## Cu2ZnO3 (P-3m1, no. 164)
MACE-MPA-0 (machine-learned potential) results
lowest ω_opt(Γ) (< 0 if imaginary): -155.7 cm⁻¹

## LaAg2AlPb (P4/mmm, no. 123)
r2SCAN meta-GGA results
lattice parameter along the a axis: 4.516 angstrom
unit cell dimension c: 11.74 angstrom
ρ: 8.171 g/cc
mean nearest-neighbour (NN) spacing: 2.834 angstrom

## C3H12InN (R3m)
HSE06+D3(BJ) results
remark: doubtful
harmonic mean of the directional hole effective masses: 3.517 m_e

## Sr2TeI2 (R-3m)
vdW-DF-cx results
c13: 14.27 GPa
c33: 26.62 GPa
c44: 12.04 GPa
Poisson's ratio (Voigt–Reuss–Hill average): 0.280

## CaMgCo2Si2 (P-3m1, no. 164), at 9 gigapascals
DFT-LDA results
mean density of states in a window of roughly ±0.2 eV centred on EF: 0.701 states/eV per atom
largest atomic spin magnetic moment: 0.000 Bohr magnetons

## SnSi4O9 (C2, no. 5)
HISS results
theoretical band gap: 4.9 eV

## Ba2FePbC6 (P4/mmm)
PBEsol+DMFT results
long-time d-shell moment in the paramagnet (maximum over sites): 0.468 Bohr magnetons
largest instantaneous d-shell magnetic moment: 1.754 Bohr magnetons
mass enhancement m*/m: 1.117

## In5SbS4Te5 (P3m1, no. 156), lattice fixed to that of Bi5SbS4Te5
rev-vdW-DF2 results
mean density of states in a window of roughly ±0.4 eV centred on EF: 0.364 states/eV per atom

## Pt3AgCd2 (P4/mmm)
PET-OMAD-S (machine-learned potential) results
E_f: -0.2 eV per atom

## TaCo4Au (F-43m, no. 216), spin polarization neglected
RPA@PBEsol results
remark: doubtful: it includes the strain energy of another functional's geometry
ΔE vs. the FM-initialized calculation: 68.57 meV per Co atom

## Ge2MnSe4 (C2/m, no. 12), 120° spin spiral
DFT (PBEsol) results
remark: doubtful
energy relative to the ferromagnetically initialized state: 15.64 meV per Mn atom

## C8H4N2S2 (P2_1/c, no. 14), at 2 gigapascals
rVV10 results
harmonic mean of the directional hole effective masses: 2.100 m_e

## HfVO4 (P-421m), on the lattice of HfNbO4
TPSS results
total magnetic moment per atom: 0.2 μB/atom

## Y2Rh2Co (Immm), at 15 GPa
r2SCAN meta-GGA results
mean density of states in a window of roughly ±0.2 eV centred on EF: 0.576 states/eV per atom
spin polarization near the Fermi level: -24.17 %
largest atomic spin magnetic moment: 1.875 Bohr magnetons

## pyrochlore-type scandium disilicate
r2SCAN meta-GGA results
mean atomic volume: 9 Å3/atom
observed: Sc2Si2O7 (C2/m): volume = 11.47 Å³/atom (diffraction)

## Mg2TiAl (P4/mmm, no. 123)
PBEsol+DMFT results
long-time d-shell moment in the paramagnet (maximum over sites): 0.462 Bohr magnetons
largest instantaneous d-shell magnetic moment: 1.815 Bohr magnetons
mass enhancement m*/m: 1.399

## NaNbWO6 (P-42_1m, no. 113), (001)-plane biaxial strain: +1%, cell clamped out of plane
HSE06 hybrid DFT results
theoretical band gap: 3.9 eV

## NiPbH6 (R-3m), -1.2% biaxial strain in the (10-10) plane
HSE06 hybrid DFT results
theoretical band gap: 3.1 eV

## PbSnSe3 (P4/mbm, no. 127)
DFT (PBEsol) results
mean atomic volume: 28 Å3/atom

## ScFeSb (P6_3mc, no. 186)
r2SCAN meta-GGA results
remark: doubtful: it includes the strain energy of another functional's geometry
E_f: -0.5 eV per atom

## C7H3F2N (P2_1/m, no. 11)
r2SCAN+D4 results
mean atomic volume: 11 Å3/atom
observed: volume = 11.80 Å³/atom (172 K, diffraction)

## K3TeO3F3 (R3, no. 146)
r2SCAN meta-GGA results
G_VRH: 17.27 GPa
polycrystalline Young's modulus (Hill): 44.99 GPa
c11: 69.74 GPa
c12: 34.70 GPa
c13: 26.76 GPa

## MnFe5CoGe (P2/m, no. 10), (100)-plane biaxial strain: +3%, cell clamped out of plane
DFT (PBEsol) results
spin polarization near the Fermi level: -1.21 %
largest atomic spin magnetic moment: 2.457 Bohr magnetons
E_strain: 27.66 meV/atom
avg. in-plane stress (+ = tension): 12.19 GPa

## BiTl2FeO6 (P1, no. 1), uud state
SOGGA results
total magnetic moment per atom: 0.2 μB/atom

## La3RuPb (Pm-3m), on the lattice of La3RuSn
SOGGA results
mean density of states in a window of roughly ±0.2 eV centred on EF: 0.594 states/eV per atom
G_VRH: 28.87 GPa
polycrystalline Young's modulus (Hill): 74.95 GPa
c11: 109.0 GPa
c12: 38.34 GPa
c44: 25.22 GPa

## Ti2Nb2WRu3 (P4mm, no. 99)
DFT (PBEsol) results
mean density of states in a window of roughly ±0.2 eV centred on EF: 0.557 states/eV per atom
G_VRH: 81.56 GPa
polycrystalline Young's modulus (Hill): 219.5 GPa
c11: 367.8 GPa
c13: 158.4 GPa
c33: 404.1 GPa

## Au4Ag4Ge (I4/mmm, no. 139)
MACE-MPA-0 (machine-learned potential) results
G_VRH: 17.97 GPa
polycrystalline Young's modulus (Hill): 50.72 GPa
c11: 116.8 GPa
c12: 75.58 GPa
c13: 90.44 GPa
c33: 107.0 GPa

## Ta2NbMo3 (I4/mmm, no. 139), (001)-plane biaxial strain: -2.25%
r2SCAN meta-GGA results
mean atomic volume: 16 Å3/atom

## Co3Ir2Si5 (C2/m, no. 12)
DFT (PBEsol) results
theoretical band gap: 0.0 eV

## Au9CuNi2 (Cmmm, no. 65), lattice fixed to that of Au9CuAg2
HSE06 hybrid DFT results
mean density of states in a window of roughly ±0.4 eV centred on EF: 0.363 states/eV per atom

## La6In2SnGe (F222, no. 22)
DFT (PBEsol) results
remark: without LO-TO splitting
highest phonon wavenumber at q = 0 (without LO–TO splitting): 161 cm⁻¹

## CaSbO3 (C2/m)
SevenNet-l3i5 (machine-learned potential) results
G_VRH: 47.28 GPa
polycrystalline Young's modulus (Hill): 126.0 GPa
Poisson's ratio (Voigt–Reuss–Hill average): 0.332
speed of sound (longitudinal, polycrystalline): 6.123 km/s
shear sound speed (polycrystalline): 3.071 km/s
θD^el: 426.5 K